Re3Mn3In2C2 in Pmmm
functional: DFT (PBEsol)
remark: not the ground state
computed bandgap energy: 0.0 eV

CdMnTe2 in Cmmm, ε_biax = +2% in the (100) plane, all other strains zero
functional: CHGNet 0.3.0 (machine-learned potential)
ΔE vs. the undeformed cell: 7.970 meV/atom
average in-plane normal stress (+ tensile, − compressive): 2.154 GPa

WRu in Fd-3m
functional: DFT (PBEsol)
formation energy: 0.1 eV/atom

K2TaNbS6 in R3m, at p = 4 GPa
functional: HSE06 hybrid DFT
computed bandgap energy: 0.8 eV

hexagonal-diamond germanium in P63/mmc, (10-10)-plane biaxial strain: -0.8%
functional: DFT (PBEsol)
volume per atom: 23 Å^3/atom
measured: unstrained Ge (Fd-3m): volume 22.64 Å³/atom (298 K, diffraction)

CoNiGeSi in Pmc21, -1.5% uniaxial strain along [100]
functional: DFT-LDA
volume per atom: 12 Å^3/atom

MoNi3 in Pmmn, +1.5% shear strain between [010] and [001]
functional: DFT-LDA
D(E) averaged from about 0.2 eV below to about 0.2 eV above EF: 0.778 states/eV per atom

EuTi4O9 in Pmmn
functional: PBE+U
largest local magnetic moment (spin contribution): 6.650 Bohr magnetons

Mn3Cd3O8 in C2/m, -0.75% uniaxial deformation along [010]
functional: DFT (PBEsol)
lattice parameter a: 10.85 angstrom
lattice parameter b: 5.804 angstrom
length of lattice vector c: 6.292 angstrom
ρ: 6.273 g/cm3
avg. NN distance rNN: 1.985 angstrom
shortest O–X distance (X in the first shell): 1.907 angstrom

Zn4S2SeTe in P3m1
functional: SCAN
remark: doubtful: it includes the strain energy of another functional's geometry
formation energy: -0.8 eV/atom

BiAlO3 in R-3c
functional: HSE06@PBE
computed bandgap energy: 3.6 eV

bütschliite K2CaC2O6, ε_biax = +3% in the (0001) plane, all other strains zero
functional: mBJ
computed bandgap energy: 6.6 eV

Ge3Si3N8 in P-6, (0001)-plane biaxial strain: +0.5%
functional: DFT (PBE)
static dielectric constant κ: 9

beta-GaSe in P63/mmc, at 0.5 GPa
functional: HSE06@PBE
computed direct gap Eg,dir: 1.604 eV
measured: GaSe (P63/mmc) at ambient pressure: smallest direct gap 1.97 eV (powder, diffuse reflectance)

In2PAs in P3m1, P3m1-type order, 50% pairs of dissimilar atoms
functional: GFN1-xTB (tight binding)
ΔE relative to the P3m1 ordered structure (25% unlike pairs): -4.868 meV/atom

Fe4N in P-43m
functional: DFT (PBE)
net spin moment: 1.4 μB/atom
measured: Fe4N (Pm-3m): saturation moment per atom 1.78 μB

germanium(II) fluoride (GeF2) in P212121, (100)-plane biaxial strain: -1.5%
functional: rev-vdW-DF2
computed direct gap Eg,dir: 4.434 eV

arsenopyrite iron sulfarsenide
functional: PET-MAD-S 1.6 (machine-learned potential)
volume per atom: 14 Å^3/atom
measured: volume 14.62 Å³/atom (diffraction)

Al2AsSb in P-4m2
functional: LAK
volume per atom: 27 Å^3/atom

InB5N6 in Cm
functional: DFT (PBE)
remark: doubtful
directionally averaged hole effective mass (harmonic mean): 1.038 m₀

BaAlBO3F2 in P-62c, +1.5% uniaxial deformation along [0001]
functional: WC
effective mass of electrons: 0.45 m₀

Sb2AsPO10 in C2, -2.25% uniaxial strain along [001], other dimensions held
functional: HSE06@PBE
computed bandgap energy: 4.1 eV

Be3In in P-6m2, keeping the Be3Al lattice
functional: DFT-LDA
D(E) averaged from about 0.2 eV below to about 0.2 eV above EF: 0.233 states/eV per atom
average vF: 10.67 10⁵ m/s

SnSiGe2O8 in P2/m, +2.25% shear strain between [001] and [010]
functional: PBEsol+D3(BJ)
remark: doubtful: the differences between the cells may be largely numerical noise or rounding
effective mass of electrons: 0.24 m₀

Zn2InAl3O8 in R-3m
functional: DFT (PBE)
computed bandgap energy: 2.7 eV

CoAgInSb in Pmn21
functional: DFT (PBE)
D(E) averaged from about 0.2 eV below to about 0.2 eV above EF: 0.588 states/eV per atom
degree of spin polarisation around EF: -16.22 %
largest local magnetic moment (spin contribution): 0.602 Bohr magnetons

CsRbPtCl6 in F-43m, at p = 2 GPa
functional: DFT (PBE)
effective mass of electrons: 0.72 m₀

GaInAsN in P3m1
functional: RPBE
D(E) averaged from about 0.2 eV below to about 0.2 eV above EF: 0.279 states/eV per atom
average vF: 3.734 10⁵ m/s

nickel trialuminide (NiAl3) in P-6m2
functional: MACE-MPA-0 (machine-learned potential)
volume per atom: 14 Å^3/atom

ScInN2 in R-3m, (0001)-plane biaxial strain: +3.6%
functional: DFT (PBEsol)
ΔE vs. the undeformed cell: 38.43 meV/atom
average in-plane normal stress (+ tensile, − compressive): 13.77 GPa

IrNi2 in I4/mcm
functional: r2SCAN meta-GGA
remark: doubtful: it includes the strain energy of another functional's geometry
formation energy: 0.4 eV/atom

rhombohedral Sb in R-3m, +1.5% biaxial strain in the (0001) plane
functional: PET-MAD-S 1.6 (machine-learned potential)
remark: without LO-TO splitting
ω_max(Γ): 156 cm^-1
measured: unstrained Sb (rhombohedral beta-phase (grey arsenic type), R-3m): highest zone-centre phonon 149.2 cm⁻¹ (Raman spectroscopy)